First-principles data

formula & space group & theory & result & observed \\
\hline
YCeSe3 & Cmcm & r2SCAN+rVV10 & volume 26.9 Å³ per atom & - \\
Co2SmB2 & I4/mmm & r2SCAN & nearest neighbours (Co–B) 1.98 Å; nearest neighbours (Sm–B) 2.96 Å & - \\
RuLa2CaC4 & C2/m & r2SCAN & resistivity times mean free path along worst axis 44.6 ×10⁻¹⁶ Ω m² & - \\
raspite (PbWO4) & P21/c & HSE06 & calculated least direct gap 3.95 eV; calculated band gap with spin-orbit coupling 3.75 eV; calculated least direct gap with spin-orbit coupling 3.78 eV & optical gap = 3.75 eV (6 K, exciton band from reflectance with Kramers-Kronig analysis) \\
PtPd2Fe & P4/mmm & r2SCAN & magnetic moment 1.01 μB per atom & - \\
Zn11IrCa & C2/m & r2SCAN & field gradient Vzz (Ca) -2.07 ×10²¹ V/m²; field gradient's asymmetry (Ca) 0.18; quadrupole coupling size (Ca) 2.04 MHz; highest NQR line (Ca) 0.435 MHz & - \\
MnCa2P2 & Ibam & HSE06 & calculated least direct gap 2.05 eV & - \\
ZnIn2SnO6 & R3 & r2SCAN & electron effective mass 0.21 electron masses & - \\
MgFe3Rh4 & R-3m & r2SCAN & bulk modulus 190 GPa & - \\
Ni5Co & Amm2 & r2SCAN & bulk modulus 223 GPa & - \\
Zn6RuLa2 & C2/m & r2SCAN & colour CIELAB (L*) 80; colour CIELAB (a*) 0.00; colour CIELAB (b*) 3; colour CIELAB (C*) 3 & - \\
U2Y4O11 & C2 & r2SCAN+U & hole mass (along b) 8.7 m_e; hole mass (at 5° from [10−1]) 19 m_e & - \\
ordered Hg0.5Zn0.5F3 & P-1 & r2SCAN & states at the Fermi level 0.17 per eV per atom & - \\
ZrSe2I2 & C2/m & r2SCAN+rVV10 & electron mass (along b) 1.1 m_e; electron mass (at 4° from [101]) 1.6 m_e; electron mass (at 6° from [10−1]) 2.9 m_e & - \\
Zr2AtBr5 & Amm2 & r2SCAN+rVV10 & hole mass (along a) 0.092 m_e; hole mass (along c) 4.6 m_e; hole mass (along b) 34 m_e & - \\
Cd2Cs2O3 & P2_1/c & r2SCAN+SOC & valence spin splitting 0.00 meV; valence spin splitting coefficient α 0.00 eV Å; conduction spin splitting 0.00 meV; conduction spin splitting coefficient α 0.00 eV Å & - \\
Co2SrSi & R-3m & r2SCAN & calculated band gap 0.00 eV & - \\
Sr2Pd3GeSb4 & P-4m2 & r2SCAN & permittivity at 633 nm (ε1) 2.1; permittivity at 633 nm (ε2) 12 & - \\
HfZr2Ge2 & P4/mbm & r2SCAN & states at the Fermi level per eV per atom of its element (Hf 5d) 1.20; states at the Fermi level per eV per atom of its element (Zr 4d) 0.92; states at the Fermi level per eV per atom of its element (Ge 4s) 0.007; states at the Fermi level per eV per atom of its element (Ge 4p) 0.13 & - \\
LaIr2Zn5 & Immm & r2SCAN & permittivity at 633 nm (ε1) -11; permittivity at 633 nm (ε2) 17 & - \\
TaMnRu2 & P4/mmm & r2SCAN & log moment slope with log volume 0.53; hydrostatic bulk modulus 239 GPa & - \\
Cs4KH3F2 & Immm & r2SCAN+rVV10 & volume 26.6 Å³ per atom & - \\
InCu2LaGe & P4/nmm & r2SCAN & plasma frequency 4.90 eV; rms Fermi velocity 6.78 ×10⁵ m/s; resistivity times mean free path 15.3 ×10⁻¹⁶ Ω m²; lowest plasma frequency 4.28 eV; highest plasma frequency 5.19 eV; resistivity times mean free path along best axis 13.6 ×10⁻¹⁶ Ω m² & - \\
Cd2PAt & I-42d & r2SCAN+rVV10 & mean Bader charge (Cd) 0.62 e; mean Bader charge (P) -0.80 e; mean Bader charge (At) -0.44 e & - \\